| formula | symmetry | case | theory | remark | atomic volume [Å³/atom] | observed |
|---|---|---|---|---|---|---|
| tetragonal KNbO₂S | No. 99 | - | PBEsol | - | 18.3 | - |
| tetragonal HfSiO₄ | No. 109 | at 15 GPa | PET-OMAD-S+D3(BJ) (machine-learned potential) | - | 9.4 | HfSiO4 (I41/amd) at ambient pressure: volume = 10.73 Å³/atom (diffraction) |
| trigonal WSnS₃Se | No. 156 | - | r²SCAN+D3(BJ)-ATM | - | 21.0 | - |
| tetragonal NbTaC₂ | No. 123 | - | MACE-MPA-0 (machine-learned potential) | - | 11.3 | - |
| monoclinic Zn₂HfSiO₆ | No. 14 | - | PBEsol | - | 9.7 | - |
| hexagonal Ti₃B₂Si | No. 194 | - | PBE | - | 13.2 | - |
| Ta2TiVC4 | Pmmm | -0.8% biaxial strain in the (010) plane | PET-OMat-S (machine-learned potential) | - | 10.4 | - |
| monoclinic CoNi₃Ge₂Si₂ | No. 6 | +1.5% biaxial strain in the (001) plane | PET-MAD-S 1.6 (machine-learned potential) | - | 12.6 | - |
| face-centered cubic Pt | - | - | PBE | - | 15.7 | volume = 15.09 Å³/atom (diffraction) |
| HfGeTe4 | Cmc21 | - | PET-OMAD-S+D3(BJ) (machine-learned potential) | - | 26.2 | volume = 29.03 Å³/atom (290 K, diffraction) |
| hcp Cd | - | -2% biaxial strain in the (0001) plane | PBE | - | 22.1 | unstrained Cd (P63/mmc): volume = 21.59 Å³/atom (diffraction) |
| LuGe2 | Cmmm | -2% biaxial strain in the (100) plane | SevenNet-l3i5 (machine-learned potential) | doubtful: it relaxed to a cell whose proportions differ from the given one's by over 8% | 19.9 | - |
| simple cubic Bi | - | at 0.5 GPa | PBE | - | 34.8 | Bi (R-3m) at ambient pressure: volume = 34.99 Å³/atom (4 K, diffraction) |
| YTl2GaSe4 | P2/m | - | PET-OMat-S (machine-learned potential) | - | 27.9 | - |
| trigonal Al₂PAs | No. 156 | +0.5% uniaxial strain along [11-20] | PET-OMat-S (machine-learned potential) | - | 22.2 | - |
| tetragonal CdSnSTe | No. 123 | at 4 GPa | r²SCAN | - | 24.9 | - |
| orthorhombic Ni₂GeSi | No. 31 | +1% biaxial strain in the (010) plane | PBE | - | 13.1 | - |
| NiPS3 | C2/m | +2% uniaxial strain along [100] | PBE+D3(BJ) | not the ground state | 17.9 | - |
| orthorhombic PbMoCSn | No. 25 | - | PBE | - | 22.5 | - |
| monoclinic ZnGa₆SiN₈ | No. 6 | at 6 GPa | PBEsol | - | 10.8 | - |
| hexagonal CaCd₅O₆ | No. 189 | - | PBEsol | - | 15.3 | - |
| defect chalcopyrite HgGa₂Se₄ | - | - | PBEsol | - | 25.5 | - |
| tetragonal CsMn₂P₂ | No. 139 | spins ferromagnetic | PBEsol | - | 20.4 | CsMn2P2 (I4/mmm): volume = 23.87 Å³/atom (diffraction) |
| cubic SrVO₃ | - | spins ferromagnetic | PBE | - | 11.5 | SrVO3 (Pm-3m): volume = 11.33 Å³/atom (diffraction) |
| orthorhombic PtPd₃Ni₂Si₃ | No. 38 | +2% uniaxial strain along [100] | LDA | - | 12.8 | - |
| trigonal MgCdHgSe₃ | No. 156 | -1.6% biaxial strain in the (11-20) plane | r²SCAN | - | 27.8 | - |
| Sn3S2Se4 | P-3m1 | P-3m1 order with 33% unlike pairs | PBE+D3(BJ) | - | 24.4 | - |
| orthorhombic GeSi₇ | No. 25 | - | PET-OMAD-S (machine-learned potential) | - | 20.3 | - |
| hexagonal NaBeSb | No. 194 | -1.6% biaxial strain in the (0001) plane | SevenNet-0+D3(BJ) (machine-learned potential) | - | 21.7 | unstrained NaBeSb (P63/mmc): volume = 23.10 Å³/atom (diffraction) |
| cubic MoAg₆ | No. 225 | -1.5% uniaxial strain along [111] | MACE-MPA-0 (machine-learned potential) | - | 19.5 | - |
| pyrochlore La₂Ti₂O₇ | No. 227 | +2% biaxial strain in the (001) plane | PBE | - | 13.4 | unstrained La2Ti2O7 (P21): volume = 12.65 Å³/atom (diffraction) |
| cubic PbSi | No. 216 | - | PBE | - | 31.0 | - |